Calculated properties

At the PBEsol level, Mn3CoGa4 in P4/mmm shows a density of 8.371 g/cm³, a mean distance to the nearest neighbour of 2.542 Å, a lattice constant a of 2.709 Å, a lattice constant c of 13.58 Å and a mean distance from the Ga site to its first shell of neighbours of 2.629 Å.

According to LMBJ, BeZn2SSe2 in Imm2 has a hole mass (harmonic mean over directions) of 0.477 m_e.

According to PBEsol, Li2PbO3 in Cmc21 has a mean electron effective mass of 0.45 electron masses.

At the r2SCAN level, Cu3SbS4 in P-43m (P-42m order) (remark: doubtful: a label or description may not fit the structure that was computed) shows a volume of 19.4 Å³ per atom. In experiments on Cu3SbS4 (I-42m), the volume is 19.49 Å³/atom (diffraction).

According to LDA, CsSrH3 in Pm-3m (+2% uniaxial strain along [001]) (remark: without LO-TO splitting) has a highest zone-center phonon frequency of 1141 cm⁻¹.

According to evGW0@r2SCAN, W3MoO12 in I4mm has a computed band gap of 1.20 eV.

According to HSE06, CsKLaBiS4 in P2/m (on the lattice of CsKLaBiSe4) has a computed smallest direct gap of 2.667 eV.

According to r2SCAN, Mg3N2 in P-3m1 has a volume of 11.4 Å³ per atom.

At the PBEsol level, Mn3Ge in Pm-3m (-3% uniaxial strain along [001]) shows a density of 8.512 g/cm³, a mean distance to the nearest neighbour of 2.522 Å, a shortest distance from Mn to its first shell of neighbours of 2.522 Å, a longest distance from Mn to its first shell of neighbours of 2.578 Å and a mean transverse strain of 1.460 %.

At the r2SCAN level, Hf4AlC2Te in P-6m2 shows a density of states within about 0.2 eV of the Fermi level of 0.195 states/eV per atom.

According to PET-MAD-S 1.6 (machine-learned potential), CoPtPd2Si5 in P3m1 has a volume of 15.2 Å³ per atom.

At the PBEsol level, Ba4N2S in Fd-3m (remark: without LO-TO splitting) shows a highest zone-center phonon frequency of 376 cm⁻¹.

At the HSE06 level, MgCdTe2 in Amm2 (+3% uniaxial strain along [010]) shows a computed smallest direct gap of 2.088 eV, a median energy of the optical transitions of 5.549 eV, an energy relative to the unstrained cell of 2.145 meV/atom and a uniaxial stress, positive in tension of 0.690 GPa.

According to SevenNet-0 (machine-learned potential), MgTiO3 (magnesium titanate) in I4/m has an elastic constant C44 of 37.71 GPa, a Poisson's ratio (Hill average) of 0.232, a longitudinal speed of sound in a polycrystal of 5.538 km/s, a transverse speed of sound in a polycrystal of 3.271 km/s and an elastic Debye temperature of 445.1 K. Measurements on MgTiO3 (R-3) find a Debye temperature of 687 K (from elastic constants, from the density and sound velocities measured by Liebermann). Measurements on MgTiO3 (ilmenite structure, R-3) find a longitudinal speed of sound of 8.38 km/s (polycrystal) and a transverse speed of sound of 4.49 km/s (polycrystal).

According to HSE06, LaRhIn4Si2 in P4/mmm has an elastic constant C33 of 129.0 GPa, an elastic constant C44 of 45.36 GPa, a Poisson's ratio (Hill average) of 0.340, a longitudinal speed of sound in a polycrystal of 4.173 km/s, a transverse speed of sound in a polycrystal of 2.057 km/s and an elastic Debye temperature of 245.1 K.

At the MACE-MPA-0 (machine-learned potential) level, Pd2MnGa in Fm-3m (at 20 GPa) shows a volume of 13.5 Å³ per atom.